Compound; Symmetry; System; Method; Remark; Highest optical phonon frequency at Γ [cm-1]; observed
tetradymite-type Sb2SeTe2; R-3m, rhombohedral; ε_biax = +0.75% in the (0001) plane; LDA; without LO-TO splitting; 181; unstrained Sb2SeTe2 (rhombohedral tetradymite-type, R-3m): highest zone-centre phonon = 168 cm⁻¹ (300 K, polarised micro-Raman)
Ca1 Cl2; Fm-3m, cubic; -; AM05; without LO-TO splitting; 188; -
Al1 In1 Sb2; P3m1, trigonal; -; LDA; without LO-TO splitting; 314; -
Mg1 Se2 Zn1; P63mc, hexagonal; +3.6% biaxial strain in (0001), no Poisson relaxation; PBE; without LO-TO splitting; 290; -
As1 Hf1 I1; P3m1, trigonal; -; PBE+D3(BJ); without LO-TO splitting; 214; -
Cu1 Ru1 Ti2; P4/mmm, tetragonal; -; PBEsol; without LO-TO splitting; 318; -
As1 In2 P1; P-4m2, tetragonal; +2% biaxial strain in (110), no Poisson relaxation; PBE; without LO-TO splitting; 264; -
wurtzite InP; P63mc; -; Vashishta (force field); without LO-TO splitting; 358; InP (F-43m): highest zone-centre phonon = 304 cm⁻¹ (at room temperature, by Raman scattering, on a single crystal)
C2 Ge1 Pb1; P-4m2, tetragonal; under uniaxial strain of +2% in the [110] direction; PBE; without LO-TO splitting; 604; -
anti-NiAs-type NbN; -; +1.6% biaxial strain in (0001), no Poisson relaxation; PBE; without LO-TO splitting; 613; -
columbite TiO2; -; -; PBE; without LO-TO splitting; 785; TiO2 (rutile, P42/mnm): highest zone-centre phonon = 826 cm⁻¹ (B2g, highest Raman-active mode)
Al5 Co1 Ta1 Ti1; P4/mmm, tetragonal; -; EAM (force field); without LO-TO splitting; 302; -